Computed values

In the lab, bulk YTaN2O (alloy, Pnma) shows a band gap of 2.1 eV (diffuse reflectance). The (100) surface of YTaN2O in Pnma (5.7 Å film) was studied in r2SCAN+D3(BJ)-ATM, where its theoretical min. direct gap equals 2.543 eV.
Within optB86b-vdW, the (11-20) surface plane of LiAuH2 (lithium gold hydride) in R-3m (14.1 Å slab) (remark: doubtful: the k-points may have missed a band edge, or a crossing of bands) is found to have a theoretical min. direct gap of 1.210 eV.
the SrRa2Po3(10-10) surface in P-3m1 (8.7 Å slab) was studied in HSE06, where its theoretical min. direct gap equals 1.685 eV.
Within r²SCAN, NaLi2LaP2 (sodium lithium lanthanum phosphide) in P-3m1 is found to have a theoretical min. direct gap of 1.473 eV.